Crystal; Space group; System; Functional; Remark; Atomic volume [Å^3/atom]; expt.
antiperovskite Mn3AgN; Pm-3m; -; r2SCAN+rVV10; not the ground state; 12.9; volume 12.99 Å³/atom (diffraction)
CoCu3; R-3m; -; HSE12s; -; 12.5; -
PdPt2Bi2; R-3m; -1% biaxial strain in the (0001) plane; r2SCAN+SOC; -; 21.2; -
ordered LuCuSTe0.5Se0.5; Cm; -; HSE; -; 22.9; -
NiRu3Mo2; P3m1; -; HISS; -; 13.4; -
RbK5P2; P3m1; +0.75% biaxial strain in the (0001) plane; GGA-PBEsol; -; 35.4; -
ordered KCl0.2I0.8; Immm; -; MACE-MPA-0 (machine-learned potential); -; 43.3; -
CuPt; P4mm; -; r²SCAN; -; 13.4; -
AgBS2; C2/m; -; GGA-PBEsol; -; 17.3; -
BaSrZr2O6; R3; -; MACE-MPA-0 (machine-learned potential); -; 16.2; -
PbF4; I41/amd; -; SevenNet-0 (machine-learned potential); doubtful: it relaxed to a cell whose proportions differ from the given one's by over 8%; 14.8; PbF4 (I4/mmm): volume 14.48 Å³/atom (diffraction)
AlAgB4; P6/mmm; -; TM; -; 9.2; -
SnPbSSe; R3m; -; HSE; -; 26.9; -
InAl2P3; P6_322; -2.4% biaxial strain in the (10-10) plane; GGA-PBEsol; -; 17.2; -
Ge2Sn4SiC; Amm2; +0.8% uniaxial strain along [100]; r2SCAN+D3(BJ)-ATM; -; 24.9; -
ordered In0.75Al0.25Sb0.5As0.5; R3m; +1.2% biaxial strain in the (0001) plane; GGA-PBEsol; -; 30.4; -
CuPdRhZr; Pmmm; -; r²SCAN; -; 15.1; -
K2TeBr4I2; I4/m; -; HSE; -; 39.0; -
ordered In0.25Al0.75As0.5Sb0.5; R3m; at 1.5 GPa; revTPSS; -; 26.9; -
TiZn2Ge; P4/mmm; -; SCAN+rVV10; -; 14.4; -
BeMg2ZnTe4; P-42m; -; r²SCAN; -; 29.5; -
CoB; Cmcm; -; CHGNet 0.3.0 (machine-learned potential); -; 7.7; CoB (Pnma): volume 7.86 Å³/atom (diffraction)
CdMg3Te4; Pmm2; -; r²SCAN; -; 34.1; -
CH4; C2/c; -; CHGNet 0.3.0+D3(BJ) (machine-learned potential); -; 7.7; -
BiAsTe2S; P2/m; -; PET-MAD-S 1.6+D3(BJ) (machine-learned potential); -; 29.1; -
TeS2; R-3m; -; DFT-LDA; -; 23.5; -
ThCr2Si2-type Co2SrSi2; I4/mmm; +1% biaxial strain in the (001) plane; SOGGA; -; 15.8; -
HgCdMgS3; Imm2; -; DFT-LDA; doubtful: the cell isn't fully relaxed; 23.8; -
ordered Mg0.25Hg0.75Se0.75Te0.25; Pmm2; -; rMS-RPBEl; -; 30.7; -
NiCa2SbO6; Fm-3m; -; r²SCAN; -; 11.4; -
AgCuZnGeTe4; I-4; -0.75% biaxial strain in the (001) plane; GGA-PBEsol; -; 28.0; -
ZnPtAuSc; F-43m; -; MS1; -; 16.4; -